{"formula": "In3SnO6", "sg": "P-1, triclinic", "xc": "r²SCAN+rVV10", "volume [Å3/atom]": 13.3}
{"formula": "ZrTi2Nb2In", "sg": "P4mm, tetragonal", "xc": "r2SCAN", "volume [Å3/atom]": 19.3}
{"formula": "Sr2Rh3Ir2B4", "sg": "Fmmm, orthorhombic", "xc": "r2SCAN", "volume [Å3/atom]": 14.3}
{"formula": "CaGa2AlON3", "sg": "P3m1, trigonal", "xc": "r2SCAN", "volume [Å3/atom]": 11.8}
{"formula": "CsK8Br", "sg": "P3m1, trigonal", "xc": "optB86b-vdW", "volume [Å3/atom]": 66.4}
{"formula": "NaBaAsTe3", "sg": "P-3", "xc": "r²SCAN+D3", "volume [Å3/atom]": 35.4}
{"formula": "MgP2", "sg": "P41212, tetragonal", "xc": "r²SCAN+rVV10", "volume [Å3/atom]": 22.8}
{"formula": "Nb4C3S", "sg": "P63/mmc, hexagonal", "xc": "r2SCAN", "volume [Å3/atom]": 12.4}
{"formula": "Cu6AlTa7O22", "sg": "R-3", "xc": "r²SCAN+U", "volume [Å3/atom]": 11.4}
{"formula": "YS2", "sg": "C2/m", "xc": "r2SCAN", "volume [Å3/atom]": 23.0}
{"formula": "NaCaCu2H6", "sg": "Fm-3m", "xc": "r2SCAN", "volume [Å3/atom]": 8.8}
{"formula": "K2CdBr2Cl2", "sg": "Ama2, orthorhombic", "xc": "r²SCAN+rVV10", "volume [Å3/atom]": 31.7}
{"formula": "Mg8Ru5Os3B32", "sg": "Pmm2", "xc": "r²SCAN+rVV10", "volume [Å3/atom]": 9.4}
{"formula": "Mg6Ga2N", "sg": "P4/mbm, tetragonal", "case": "non-spin-polarized", "xc": "r2SCAN", "volume [Å3/atom]": 17.4}
{"formula": "AgS", "sg": "F-43m", "xc": "r2SCAN", "volume [Å3/atom]": 22.6}
{"formula": "In7SnO12", "sg": "Pa-3, cubic", "xc": "r2SCAN", "volume [Å3/atom]": 13.2}
{"formula": "RbSr10SnSb9", "sg": "Iba2", "xc": "r²SCANh", "volume [Å3/atom]": 35.1}
{"formula": "TiBi4", "sg": "P4/mcc", "xc": "r²SCAN+rVV10", "volume [Å3/atom]": 29.4}
{"formula": "DyNiAl2", "sg": "Cmcm, orthorhombic", "xc": "r²SCAN+rVV10", "volume [Å3/atom]": 17.4}
{"formula": "rhombohedral barium titanium oxide", "xc": "HSE06", "volume [Å3/atom]": 12.9, "lab value": "volume = 12.84 Å³/atom (diffraction)"}
{"formula": "CsAsO3", "sg": "P-421c, tetragonal", "xc": "r2SCAN", "volume [Å3/atom]": 20.1}
{"formula": "Pd4Cu2AgH3", "sg": "I4mm, tetragonal", "xc": "r²SCAN+rVV10", "volume [Å3/atom]": 10.6}
{"formula": "NbIn4S2", "sg": "P-3m1", "xc": "r²SCAN+rVV10", "volume [Å3/atom]": 23.1}
{"formula": "Sr2CaAlO4F", "sg": "Fmmm, orthorhombic", "xc": "r2SCAN", "volume [Å3/atom]": 13.4}
{"formula": "Hg13Cd2As8Cl12", "sg": "P21/c, monoclinic", "xc": "r²SCAN+rVV10", "volume [Å3/atom]": 25.9}
{"formula": "L12 Fe3Pd", "sg": "Pm-3m, cubic", "xc": "r2SCAN", "volume [Å3/atom]": 13.0, "lab value": "volume = 13.91 Å³/atom (diffraction)"}
{"formula": "Co3Ir", "sg": "Pm-3m, cubic", "xc": "r2SCAN", "volume [Å3/atom]": 12.1}
{"formula": "Be2Mn2Al3Rh5Se16", "sg": "P2/m, monoclinic", "xc": "r2SCAN", "volume [Å3/atom]": 20.1}
{"formula": "Mg8Ti3TaCO7N4", "sg": "P3m1, trigonal", "xc": "r2SCAN", "volume [Å3/atom]": 9.6}
{"formula": "bismuth orthoborate", "sg": "R-3c, rhombohedral", "xc": "r²SCAN+rVV10", "volume [Å3/atom]": 12.9, "lab value": "BiBO3 (P21/c): volume = 13.07 Å³/atom (diffraction)"}
{"formula": "Cs4TeCl2", "sg": "Cmmm", "xc": "r²SCAN+rVV10", "volume [Å3/atom]": 48.6}
{"formula": "LiNiSbO4", "sg": "Pmc21, orthorhombic", "xc": "r²SCAN+U", "volume [Å3/atom]": 10.6}